Simulation summary

hybrid DFT (HSE06) run on L12 CoPt3 finished: average DOS within approximately ±0.4 eV of the Fermi level = 0.559 states/eV per atom, near-E_F spin polarization = -2.38 %, highest spin magnetic moment among all atomic sites = 2.485 μ_B; vs expt.: ordered moment = 1.64 μB (L1_2 ordered, for Co, bulk, chemically ordered, polarized neutron scattering)
DFT (r2SCAN) run on Ga3 In4 P3 Sb4 (P1, triclinic), Mg at the In position (site 2 of 4), 1/8 substitution (remark: doubtful) finished: energy of substitution = 0.08 eV
DFT (LDA) run on Lu1 O2 (C2/m, monoclinic) (remark: doubtful) finished: average electron effective mass = 1.88 mₑ
DFT (r2SCAN) run on Ba1 Ga9 Ir2 (P6/mmm, hexagonal), neutral antisite Ba on the Ir sublattice, 24 atoms per supercell (remark: doubtful: the result may have an error that comes from the set-up or the analysis) finished: mean outward NN displacement Δr around the defect = 0.137 Å
DFT (r2SCAN) run on Cl6 K2 Pu1(110) (C2/m, monoclinic), film thickness 17.6 Å finished: magnetization M = 0.44 μB per atom
optB88-vdW run on Mo1 Se8 Ta2 W1 (P1, triclinic), S at the Se position (site 7 of 8), 1/16 substitution (remark: doubtful: the cells may differ in a second way, such as a distortion that only some of them made, so their differences needn't come from the stated change) finished: average DOS within approximately ±0.4 eV of the Fermi level = 0.451 states/eV per atom
DFT (LDA) run on C1 Si3 Sn1 (Cm, monoclinic), neutral Sn vacancy (4-fold site), 30-atom supercell, referenced to the pure elements finished: formation enthalpy = -0.54 eV
DFT-PBEsol run on CaMgNi2In4 (Amm2), Ba substituting for Ca, 1 in 4 finished: energy of substitution = 0.59 eV
vdW-DF3-opt2 run on Al2 Pd1 Pt8(001) (C2/m, monoclinic), film thickness 11.9 Å finished: average DOS within approximately ±0.2 eV of the Fermi level = 0.852 states/eV per atom
DFT (r2SCAN) run on Cd1 Ge4 O2 S12 Sr4 Zn1 (P-4, tetragonal) (remark: doubtful) finished: reciprocal of the direction-averaged inverse hole effective mass = 1.833 mₑ
TASK run on Hg2ZnSTe2 (P3m1), (11-20) surface, 4.4 Å film finished: electron affinity = 3.21 eV
DFT-PBEsol run on Al3 Ge2 La3 Rh1 (P31m, trigonal), neutral N in an interstitial position, 27-atom supercell, referenced to the pure elements finished: formation enthalpy = -0.80 eV
HSE12s run on Au1 Pd4 Zn5(110) (P4/mmm, tetragonal), film thickness 8.1 Å finished: electron work function = 4.46 eV
DFT (r2SCAN) run on I6 K1 Rb1 Sn1 (Pc, monoclinic) finished: average volume per atom = 43.7 Å^3/atom
DFT-PBEsol run on Co1 Ir1(10-11) (P-3m1, trigonal), film thickness 8.8 Å finished: electron work function = 4.85 eV
PBE0 run on CsBr3 (Pnma), Te substituting for Br (4-fold site), 1 in 24 finished: calculated largest eigenvalue gap in the neighborhood of the Fermi level = 2.014 eV, calculated energy of the lowest unoccupied state relative to the highest occupied state = 1.993 eV, total magnetic moment per cell = 1 μ_B, highest spin magnetic moment among all atomic sites = 0.508 μ_B
HISS run on Ca6 Sn1 Zn5 (Immm, orthorhombic), neutral Ca vacancy (next to 6 Ca, 2 Sn and 6 Zn), 24 atoms per supercell finished: average DOS within approximately ±0.4 eV of the Fermi level = 0.433 states/eV per atom
hybrid DFT (HSE06) run on beta-B3Si, vanadium at the Si position (site 1 of 2), 1/8 substitution finished: calculated largest eigenvalue gap in the neighborhood of the Fermi level = 1.664 eV, calculated energy of the lowest unoccupied state relative to the highest occupied state = 1.664 eV, total magnetic moment per cell = 1 μ_B, highest spin magnetic moment among all atomic sites = 0.914 μ_B; vs expt.: undoped B3Si (Imma): band gap = 2.0 eV (diffuse reflectance)
DFT-PBEsol run on Ga3 P1 Sb2 (R3, rhombohedral), Ge at the Ga position (site 3 of 4), 1/24 substitution (remark: doubtful) finished: energy of substitution = 0.95 eV
DFT-PBEsol run on Ti12O23Cl (Fmm2) finished: unit cell dimension a = 11.34 Å, cell parameter along the b axis = 12.60 Å, unit-cell parameter c = 12.15 Å
hybrid DFT (HSE06) run on La2 Ni4 Pt1 Sb3 (C222, orthorhombic), Cd at the Sb position (5-fold site), 1/9 substitution finished: energy of substitution = 1.95 eV
DFT-PBEsol run on Al1 Pt1 Th1 (P31m, trigonal), neutral Th vacancy, 54-atom supercell, referenced to the pure elements (remark: doubtful) finished: formation enthalpy = 3.45 eV
rVV10 run on SnGeS2Se2 (P3m1) finished: calculated energy of the lowest unoccupied state relative to the highest occupied state = 0.065 eV
AM05 run on CaIrO3 (P6322) finished: average DOS within approximately ±0.4 eV of the Fermi level = 0.466 states/eV per atom